{"formula": "orthorhombic In₅As₂Sb₃", "sg": "Imm2", "xc": "PBEsol", "Debye temperature (elastic) [K]": 209.1}
{"formula": "rhombohedral Lu₂TeS", "sg": "R3m", "case": "on the lattice of Sc2TeS", "xc": "r²SCAN+D3(BJ)-ATM", "density of states within about 0.2 eV of the Fermi energy [states/eV per atom]": 0.116}
{"formula": "orthorhombic LiAgTe", "sg": "Cmme", "xc": "HSE06", "calculated band gap [eV]": 2.64}
{"formula": "trigonal BiTeF", "sg": "P3m1", "xc": "vdW-DF3-opt2", "remark": "doubtful", "electron effective mass m* [mₑ]": 0.17}
{"formula": "monoclinic Sr₅MgSe₅S", "sg": "Cm", "xc": "r²SCAN", "atomic volume [A^3/atom]": 28.7}
{"formula": "rhombohedral SnGe₄SSe₄", "sg": "R3m", "xc": "PBEsol", "remark": "doubtful: it relaxed to a cell whose proportions differ from the given one's by over 8%; without LO-TO splitting", "highest Γ-point phonon frequency [cm⁻¹]": 231}
{"formula": "trigonal ZrNbAlC", "sg": "P-3m1", "xc": "LDA", "atomic volume [A^3/atom]": 15.4}
{"formula": "tetragonal MgInBr₂Cl", "sg": "P4/mmm", "xc": "SevenNet-0 (machine-learned potential)", "bulk modulus B [GPa]": 29}
{"formula": "MgSc2Ag", "sg": "Fm-3m", "xc": "r²SCAN", "electron-phonon resistivity at 300 K [μΩ-cm]": 30.0}
{"formula": "monoclinic divanadium pentasulfide", "sg": "P2₁/m", "xc": "HSE12", "calculated band gap [eV]": 0.59}
{"formula": "hexagonal Ti₅In", "sg": "P-62m", "case": "+0.5% biaxial strain in the (0001) plane", "xc": "r²SCAN", "remark": "without LO-TO splitting", "highest Γ-point phonon frequency [cm⁻¹]": 254}
{"formula": "tetragonal LiPbP", "sg": "P4/nmm", "xc": "PET-OMAD-S+D3(BJ) (machine-learned potential)", "atomic volume [A^3/atom]": 18.9}
{"formula": "HfNbTa2Ge2", "sg": "Cmcm", "case": "at 5 GPa", "xc": "r²SCAN", "lowest optical-branch frequency at the BZ center (negative for an imaginary mode) [cm⁻¹]": -44.60}
{"formula": "tetragonal ZrTi₂Ru₃", "sg": "P4/mmm", "xc": "PET-MAD-S 1.6 (machine-learned potential)", "formation energy from the elements [eV atom⁻¹]": -0.78}
{"formula": "trigonal LiIrSe₂", "sg": "P-3m1", "case": "on the lattice of LiIrS2", "xc": "r²SCAN+D3(BJ)-ATM", "remark": "without LO-TO splitting", "highest Γ-point phonon frequency [cm⁻¹]": 396}
{"formula": "tetragonal Cd₂AgGaTe₄", "sg": "I-42m", "xc": "LDA", "formation energy from the elements [eV atom⁻¹]": -0.26}
{"formula": "orthorhombic Ga₃AlPBi₃", "sg": "Pmm2", "xc": "PBEsol", "density of states within about 0.2 eV of the Fermi energy [states/eV per atom]": 0.081, "G_VRH [GPa]": 24.08, "isotropic Young's modulus in the Voigt–Reuss–Hill (VRH) scheme [GPa]": 62.15, "Voigt-Reuss-Hill Poisson ratio ν_VRH": 0.291, "longitudinal sound velocity vl (polycrystalline) [km s⁻¹]": 3.537, "shear sound speed (polycrystalline) [km s⁻¹]": 1.922}
{"formula": "hexagonal LaFI₂", "sg": "P6₃/mmc", "xc": "LDA", "lowest optical-branch frequency at the BZ center (negative for an imaginary mode) [cm⁻¹]": 17.17}
{"formula": "CoPt2NiSi2", "sg": "R3m", "xc": "HSE06", "atomic volume [A^3/atom]": 13.4}
{"formula": "trigonal NbTi₃Sb₂P₂", "sg": "P3m1", "case": "-1.5% uniaxial strain along [0001]", "xc": "PET-OMat-S (machine-learned potential)", "total energy per atom referenced to zero strain [meV atom⁻¹]": 1.507, "uniaxial tensile stress (negative in compression) [GPa]": -1.760}
{"formula": "orthorhombic Nb₂VIr", "sg": "Ama2", "xc": "r²SCAN+SOC", "calculated band gap [eV]": 0.00}
{"formula": "tetragonal TiRh₃In₂", "sg": "P4/mmm", "xc": "AM05", "density of states within about 0.2 eV of the Fermi energy [states/eV per atom]": 0.496}
{"formula": "monoclinic Ca₂InSbO₆", "sg": "C2/m", "xc": "HSE06", "calculated band gap [eV]": 3.89, "experiment": "Ca2InSbO6 (P21/c): band gap 4.5 eV (powder, diffuse reflectance)"}
{"formula": "tetragonal ScPtPd₂", "sg": "P4/mmm", "xc": "PBEsol", "electron-phonon resistivity at 300 K [μΩ-cm]": 13.3}